hcp Gd (P63/mmc): calculated and measured properties

C33. Calculations give 66.7 GPa with revPBE, 69.6 GPa with PBE, 78.4 GPa with r2SCAN, 74.3 GPa with AM05, 75.7 GPa with PBEsol, 75.8 GPa with PBE+D3, 65.8 GPa with BLYP, 75.6 GPa with vdW-DF-cx, 88.9 GPa with PBE0, 66 GPa with RPBE, 64.8 GPa with BEEF-vdW, 80.1 GPa with HSEsol, 81 GPa with HSE06 and 81.4 GPa with LDA. Experiment gives 71.23 GPa (single crystal, 300 K), 71.2 GPa (single crystal) and 71.9 GPa (hcp, single crystal, 298 K).

C13. Calculations give 14.9 GPa with HSE06+D3, 18.9 GPa with LDA, 14.3 GPa with r2SCAN, 16.4 GPa with vdW-DF3-opt2, 12.5 GPa with RPBE, 13.4 GPa with r2SCANh, 16.3 GPa with PBEsol, 16.3 GPa with optB86b-vdW, 14.8 GPa with r2SCAN+D4, 14.8 GPa with PBE, 16.1 GPa with rev-vdW-DF2, 13.3 GPa with PBE0, 14.9 GPa with r2SCAN+D3 and 14.6 GPa with HSE06. Measurements give 20.7 GPa (single crystal).

Volume. Calculations give 33.27 Å³/atom with HSEsol, 31.32 Å³/atom with PBEsol, 33.88 Å³/atom with r2SCAN, 34.89 Å³/atom with revPBE, 31.62 Å³/atom with rev-vdW-DF2, 30.2 Å³/atom with revPBE+D3, 34.75 Å³/atom with HSE06, 35.77 Å³/atom with LAK, 34.87 Å³/atom with PBE0, 31.82 Å³/atom with HSE06+D3, 33.51 Å³/atom with PBE, 33.07 Å³/atom with CHGNet 0.3.0 (machine-learned potential), 33.2 Å³/atom with r2SCAN+rVV10 and 28.91 Å³/atom with LDA. Measurements give 33.10 Å³/atom (diffraction) and 33.05 Å³/atom (106 K, diffraction).